Computed values

SrBi3, (111) thin film, ~12 Å thick, outermost Bi replaced by P by PBE+D3(BJ) => work function φ 3.73 eV
β-Sn3N4 (P63/m), (0001) surface, t_film = 8.6 Å by HSE => ionisation energy 6.45 eV; vs measured: Sn3N4 (Fd-3m): ionisation energy = 5.9 eV (film)
TaMoN (P4/nmm), O substituting for N, 1 in 8 by r²SCAN => a-axis lattice constant 3.086 angstrom, c lattice constant 7.829 angstrom, average distance from the impurity site to the 6 nearest atoms 2.273 angstrom, volumetric strain based on volume per atom 0.301 %
CaMgC2N4 (C2/m) by GGA-PBEsol => cell volume per atom 12.5 A^3/atom
PdAs2 (C2/c), (001) surface, 13.3 Å film by HSE => theoretical bandgap energy 0.00 eV
CaF2-type CoSi2, (111) surface, t_film = 15.5 Å by GGA-PBEsol => work function φ 5.06 eV; vs measured: CoSi2 (Fm-3m): work function = 4.4 eV (approximate mid-value of reported values)
NbSi2C3 (P3m1) by LDA => a-axis lattice constant 3.141 angstrom, c lattice constant 16.02 angstrom
MgFeF4, (100) film, about 10 Å thick ({110} on the underlying tetragonal axes), with Cl for the outermost F by r²SCAN => net spin moment 0.67 Bohr magnetons per atom
Mg2Si (Fm-3m), (111) surface, t_film = 7.3 Å by HSE06@PBE => theoretical smallest direct gap 1.781 eV; vs measured: bulk Mg2Si (Fm-3m): smallest direct gap = 2.17 eV (roughly, at 77 K, by reflectivity)
W3GeSi5 (Imm2), (010) surface, t_film = 14.6 Å by GGA-PBE => avg. NN distance r_NN 2.592 angstrom, z_max − z_min of the slab's atomic positions 13.09 angstrom, shortest interatomic distance 2.530 angstrom
WSiC2 (P3m1), neutral W vacancy (site 2 of 3), 48-atom cell by r²SCAN => average outward movement of the atoms coordinating the defect site 0.114 angstrom, largest displacement magnitude among host-lattice atoms 0.158 angstrom
LaPd2Sb2 (P4/nmm), (100) surface, t_film = 4.6 Å by r2SCAN+rVV10 => N(E) within ~0.2 eV of E_F 0.517 states/eV per atom
TiWO5 (Pmn21), (100) surface, 5.7 Å film by GGA-PBE => avg. NN distance r_NN 1.782 angstrom, z_max − z_min of the slab's atomic positions 5.824 angstrom, shortest interatomic distance 1.695 angstrom
ScAuGe (P63mc), neutral gold vacancy, 36-atom host supercell, chemical potentials taken from the elemental phases by r²SCAN (remark: doubtful: it includes the strain energy of another functional's geometry) => defect formation energy 1.31 eV
Li2Mg3As2S (P4/mmm), neutral arsenic vacancy, 32-atom host supercell, chemical potentials taken from the elemental phases by r²SCAN (remark: doubtful: it includes the strain energy of another functional's geometry) => defect formation energy 2.13 eV
AuCuSb (Pmm2), (010) surface, t_film = 14.7 Å by WC (remark: doubtful: it includes the strain energy of another functional's geometry) => surface energy 0.93 J/m2